crystal, symmetry, theory, result, lab value
rhombohedral Bi₂LiO₆Sb, "R3, no. 146", r²SCANh, calculated band gap 4.35 eV, -
cubic IrMnRuTi, "F4̄3m, no. 216", r²SCAN+rVV10, atomic volume 14.1 Å3/atom, -
rock-salt SnSe, Fm-3m, r²SCAN, formation enthalpy -0.41 eV/atom, "SnSe (Pnma): formation enthalpy = -91 kJ/mol (298 K, thermochemical tables)"
La3Ag3As4, C2/m, r²SCAN, ρ_calc 6.59 g/cm³; energy relative to competing phases 53 meV per atom; cohesive energy Ec 4.25 eV/atom; Fermi-level density of states 0.05 per eV per atom, -
monoclinic BaHfLi₂O₈Si₂, "C2/m, no. 12", HSE, formation enthalpy -2.94 eV/atom, -
Mg2MnPt3, P4/mmm, r²SCAN, maximum local magnetic moment 4.09 μ_B; saturation magnetisation μ_0M_s 0.00 T; absolute value of the spin polarization at EF 0.0 %; energy change from FM to the most stable non-FM ordering -99 meV per magnetic atom, -
vacancy-ordered double perovskite rubidium hexachlorostannate, -, r²SCAN, formation enthalpy -1.76 eV/atom, "formation enthalpy = -1529 kJ/mol (powder, 298 K, solution calorimetry)"
rhombohedral FeO₂Ti, "R3̄m, no. 166", r²SCAN+rVV10, atomic volume 9.7 Å3/atom, -
Ba5Zn2ON4, I4/mmm, HSE, calculated band gap 1.30 eV, -
hexagonal CrLa₃N₃Sb, "P6₃/m, no. 176", r²SCAN+rVV10, maximum local magnetic moment 1.97 μ_B; saturation magnetisation μ_0M_s 0.00 T; energy change from FM to the most stable non-FM ordering -193 meV per magnetic atom, -
Cd2CoO4, Imma, r²SCAN+U, maximum local magnetic moment 1.03 μ_B; saturation magnetisation μ_0M_s 0.00 T; energy change from FM to the most stable non-FM ordering -4 meV per magnetic atom, -
tetragonal Cl₆GdNaRb₂, "P4/mnc, no. 128", r²SCAN+rVV10, ρ_calc 3.20 g/cm³; energy relative to competing phases 14 meV per atom; cohesive energy Ec 3.96 eV/atom, -
monoclinic MgO₃V, "Cm, no. 8", r²SCAN, atomic volume 10.6 Å3/atom, MgO3V (Cmmm): volume = 13.88 Å³/atom (diffraction)
RbPbCl2F, Amm2, HSE, calculated band gap 3.65 eV, -
tetragonal lithium hydride, "P4₂/mnm, no. 136", GGA-PBE, shear elastic modulus 12.2 GPa; Young's modulus 32 GPa, "LiH (Fm-3m): shear modulus = 35.6 GPa (polycrystal, 298 K, 7Li isotope, ultrasound), Young's modulus = 76 GPa (polycrystal, 298 K, 7Li isotope, ultrasound)"
tetragonal Br₆In₂Zr, "P4/mnc, no. 128", r²SCAN+rVV10, reaction energy for loss of bromine as a solid 1.60 eV/atom; first-stage gravimetric bromine release capacity 30.0 %, -